{"formula": "GeO₆SiSn", "sg": "P1, No. 1", "case": "(010) in-plane biaxial strain of +1.6%", "xc": "MACE-MPA-0 (machine-learned potential)", "volume [Å³/atom]": 15.6}
{"formula": "Pb₂S₃Sn", "sg": "Immm, No. 71", "case": "(001) in-plane biaxial strain of +4.5%", "xc": "DFT (PBE)", "volume [Å³/atom]": 28.1}
{"formula": "Al₄Cu₁₅", "sg": "P4/mmm, No. 123", "case": "(001) in-plane biaxial strain of -3%", "xc": "EAM (force field)", "volume [Å³/atom]": 12.1}
{"formula": "AlGaIn₂O₆", "sg": "R3, No. 146", "case": "uniaxial strain ε = -3% along [112̄0]", "xc": "DFT (PBEsol)", "volume [Å³/atom]": 10.5}
{"formula": "O₆TiZr₂", "sg": "I4/mmm, No. 139", "xc": "rigid-ion Morse (force field)", "volume [Å³/atom]": 10.7}
{"formula": "Fe5Ni3Pt2", "sg": "R-3m", "xc": "PET-OMat-S (machine-learned potential)", "volume [Å³/atom]": 12.7}
{"formula": "BaTiO3", "sg": "Amm2", "xc": "rigid-ion Morse (force field)", "remark": "doubtful", "volume [Å³/atom]": 12.8, "experimental value": "volume = 12.85 Å³/atom (diffraction)"}
{"formula": "As₂BiO₁₀Sb", "sg": "P1̄, No. 2", "case": "(100) in-plane biaxial strain of +2%", "xc": "MACE-MPA-0 (machine-learned potential)", "volume [Å³/atom]": 15.2}
{"formula": "Ge₃N₈Si₃", "sg": "P31c, No. 159", "xc": "r2SCAN meta-GGA", "volume [Å³/atom]": 11.3}
{"formula": "HfTiO₄ (hafnium titanate)", "sg": "I4₁/amd, No. 141", "xc": "DFT (PBE)", "volume [Å³/atom]": 10.2}
{"formula": "CdZnO2", "sg": "P3m1", "case": "-1.5% biaxial strain in the (0001) plane", "xc": "PBE+D3(BJ)", "volume [Å³/atom]": 14.0}
{"formula": "GeC (germanium carbide)", "sg": "R3̄m, No. 166", "case": "under 4.5 GPa pressure", "xc": "DFT-LDA", "volume [Å³/atom]": 13.6}
{"formula": "B₃COs₂", "sg": "Pmn2₁, No. 31", "case": "under 8 GPa pressure", "xc": "DFT (PBE)", "volume [Å³/atom]": 8.9}
{"formula": "O₆Si₂Sn", "sg": "C222, No. 21", "xc": "SevenNet-l3i5 (machine-learned potential)", "volume [Å³/atom]": 16.6}
{"formula": "cubic potassium calcium fluoride", "xc": "DFT-LDA", "volume [Å³/atom]": 16.2}
{"formula": "bcc tin", "sg": "Im3̄m, No. 229", "case": "under 0.5 GPa pressure", "xc": "GFN1-xTB (tight binding)", "volume [Å³/atom]": 19.5, "experimental value": "Sn (I41/amd) at ambient pressure: volume = 27.06 Å³/atom (298 K, diffraction)"}
{"formula": "In5ScN6", "sg": "P31m", "xc": "DFT (PBEsol)", "volume [Å³/atom]": 15.2}
{"formula": "CoGe₄NiPt₂", "sg": "Pm, No. 6", "xc": "DFT (PBEsol)", "volume [Å³/atom]": 14.5}
{"formula": "MoO₈V₃", "sg": "Cm, No. 8", "case": "under 12 GPa pressure", "xc": "r2SCAN meta-GGA", "volume [Å³/atom]": 10.8}
{"formula": "AgB₂Na", "sg": "P6̄m2, No. 187", "case": "under 6 GPa pressure", "xc": "PBE+D4", "volume [Å³/atom]": 12.1}
{"formula": "O₃RuTi", "sg": "Cc, No. 9", "xc": "r2SCAN meta-GGA", "volume [Å³/atom]": 10.3}
{"formula": "C₅NbTa₂Ti₂", "sg": "R3m, No. 160", "case": "uniaxial strain ε = -2% along [11̄00]", "xc": "PET-OMat-S (machine-learned potential)", "volume [Å³/atom]": 10.8}
{"formula": "ZrO2", "sg": "Pca21", "case": "-1% biaxial strain in the (001) plane", "xc": "DFT (PBE)", "volume [Å³/atom]": 11.5, "experimental value": "unstrained ZrO2 (Pca21): volume = 11.28 Å³/atom (diffraction)"}
{"formula": "Bi2Sb2Se3Te3", "sg": "R3m", "case": "+2% uniaxial strain along [1-100]", "xc": "PBE+D3(BJ)", "volume [Å³/atom]": 30.0}
{"formula": "PtSi (platinum silicide)", "sg": "P2₁3, No. 198", "xc": "SevenNet-0 (machine-learned potential)", "volume [Å³/atom]": 15.1, "experimental value": "PtSi (Pnma): volume = 14.79 Å³/atom (diffraction)"}
{"formula": "HfN₆Nb₂Ti₂Zr", "sg": "P3m1, No. 156", "case": "(0001) in-plane biaxial strain of -2.4%", "xc": "MACE-MPA-0 (machine-learned potential)", "volume [Å³/atom]": 10.6}
{"formula": "BaO₆Ru₂Sr", "sg": "Imm2, No. 44", "case": "(001) in-plane biaxial strain of -1%", "xc": "DFT-LDA", "volume [Å³/atom]": 11.8}
{"formula": "Nb (niobium)", "sg": "Im3̄m, No. 229", "xc": "r2SCAN meta-GGA", "volume [Å³/atom]": 18.0, "experimental value": "volume = 17.98 Å³/atom (diffraction)"}
{"formula": "orthorhombic zinc monoantimonide", "case": "under 8 GPa pressure", "xc": "DFT-LDA", "volume [Å³/atom]": 20.9, "experimental value": "ZnSb (Pbca) at ambient pressure: volume = 24.41 Å³/atom (diffraction)"}
{"formula": "SSe₂Sn₃", "sg": "P3̄m1, No. 164", "xc": "PET-MAD-S 1.6 (machine-learned potential)", "volume [Å³/atom]": 26.5}
{"formula": "C₆GdLa₂V₂", "sg": "I4/mmm, No. 139", "xc": "PBE+U", "volume [Å³/atom]": 14.7}
{"formula": "CdO (cadmium oxide)", "sg": "F4̄3m, No. 216", "case": "(001) in-plane biaxial strain of -1.5%", "xc": "LAK", "volume [Å³/atom]": 17.1, "experimental value": "unstrained CdO (Fm-3m): volume = 12.94 Å³/atom (diffraction)"}